At the PBEsol level, Ga1 In2 N3 (space group P-3m1) (keeping the Sc2GaN3 lattice) (remark: doubtful) shows a reciprocal of the direction-averaged inverse hole effective mass of 0.582 m0.
According to RPBE, BaF2 (space group Fm-3m) (on the lattice of PbF2) (remark: doubtful) has a reciprocal of the direction-averaged inverse hole effective mass of 3.617 m0.
According to PBEsol, SrCAs2 (space group R-3m) has a reciprocal of the direction-averaged inverse hole effective mass of 0.181 m0, a C11 of 28.45 GPa, a C12 of 23.83 GPa, a C13 of 22.04 GPa and a C33 of 41.73 GPa.
According to LDA, N2 Sc1 Y1 (space group P3m1) has a reciprocal of the direction-averaged inverse hole effective mass of 0.434 m0.
At the GLLB-SC level, C1 N1 Na1 O1 (space group R3m) (under biaxial strain of +2% in the (0001) plane, other dimensions fixed) shows a reciprocal of the direction-averaged inverse hole effective mass of 2.978 m0.
At the GFN1-xTB (tight binding) level, w-boron nitride (space group P6_3mc) ((11-20) in-plane biaxial strain of +0.8%) shows a reciprocal of the direction-averaged inverse hole effective mass of 0.982 m0, an elastic strain energy of 2.340 meV/atom and a half-trace of the in-plane stress tensor (compression negative) of 7.878 GPa.
According to PBEsol, TiNiGe (space group F-43m) (on the lattice of TiPtGe) has a reciprocal of the direction-averaged inverse hole effective mass of 0.873 m0 and a maximum atom-resolved spin moment of 0.000 μ_B.
According to PW91, w-aluminum nitride ((0001) in-plane biaxial strain of -2.25%) has a reciprocal of the direction-averaged inverse hole effective mass of 0.877 m0.
According to r²SCAN, ordered Mg0.5Hg0.5S (space group P-4m2) ((001) in-plane biaxial strain of +1%) has a reciprocal of the direction-averaged inverse hole effective mass of 0.419 m0, an elastic strain energy of 0.673 meV/atom and a half-trace of the in-plane stress tensor (compression negative) of 0.465 GPa.
At the LDA level, ordered Ga0.5Al0.5P (space group P-4m2) shows a reciprocal of the direction-averaged inverse hole effective mass of 0.266 m0.
At the PBEsol level, scheelite-type lead(II) molybdate shows a reciprocal of the direction-averaged inverse hole effective mass of 1.313 m0, a G_Hill of 26.63 GPa, a Young's modulus (Voigt–Reuss–Hill average) of 71.42 GPa, a C11 of 114.0 GPa, a C12 of 70.09 GPa and a C13 of 54.05 GPa. Experimentally, PbMoO4 (I41/a) has a shear modulus of 25 GPa (wulfenite, single crystal, 298 K, isotropic average), a Young's modulus of 66 GPa, a C11 of 108 GPa (wulfenite, single crystal, 298 K), a C12 of 63.2 GPa (experiment of Gabrielyan 1975) and a C13 of 52.8 GPa (single crystal).
According to PBE, Al1 B1 P2 (space group P3m1) ((11-20) in-plane biaxial strain of -1%) has a reciprocal of the direction-averaged inverse hole effective mass of 0.418 m0, an elastic strain energy of 2.757 meV/atom and a half-trace of the in-plane stress tensor (compression negative) of -2.724 GPa.